Simulation summary

1. CuMo2N3 (P-6m2): DFT (r2SCAN) ΔHf -0.4 eV/atom
2. NaCaBiMoO6 (P21): DFT (r2SCAN) ΔHf -2.2 eV/atom
3. NiCo2AsTe2 (P63/mmc), nonmagnetic calculation: DFT (r2SCAN) ΔHf 0.0 eV/atom
4. Ga4SnSe7 (Pc): r2SCAN+rVV10 ΔHf -0.7 eV/atom
5. Pr4YPt2Bi (I4/mcm): DFT (r2SCAN) ΔHf -1.0 eV/atom
6. K3GaWN4 (Pnna): DFT (r2SCAN) ΔHf -0.5 eV/atom
7. LiCa4GaAs2Te3 (P21/c): r2SCAN+rVV10 ΔHf -1.5 eV/atom
8. W5As4 (I4/m): DFT (PBEsol) ΔHf -0.1 eV/atom
9. NaMg4Te4I (P213): r2SCAN+rVV10 ΔHf -1.0 eV/atom
10. SrLa12Sn2TcO24 (R-3): DFT (r2SCAN) ΔHf -3.2 eV/atom
11. Mn2FeGa2Al (Cmmm): DFT (r2SCAN) ΔHf -0.2 eV/atom
12. Hf2GaC (Cmcm): DFT (r2SCAN) ΔHf -0.8 eV/atom
13. Ba2Cu2O3 (C2/m): DFT (r2SCAN) ΔHf -1.8 eV/atom
14. zinc-blende InP (F-43m): r2SCAN+rVV10 ΔHf -0.4 eV/atom [measured: formation enthalpy = -70.2 kJ/mol (give or take 0.023, from red phosphorus, at 298 K, by solution calorimetry in liquid tin)]
15. YSiO (Cmcm): DFT (PBEsol) ΔHf -2.1 eV/atom
16. NiAs-type nickel monotelluride: DFT (r2SCAN) ΔHf -0.2 eV/atom [measured: formation enthalpy = -0.185 eV/atom (NiAs type, 298 K)]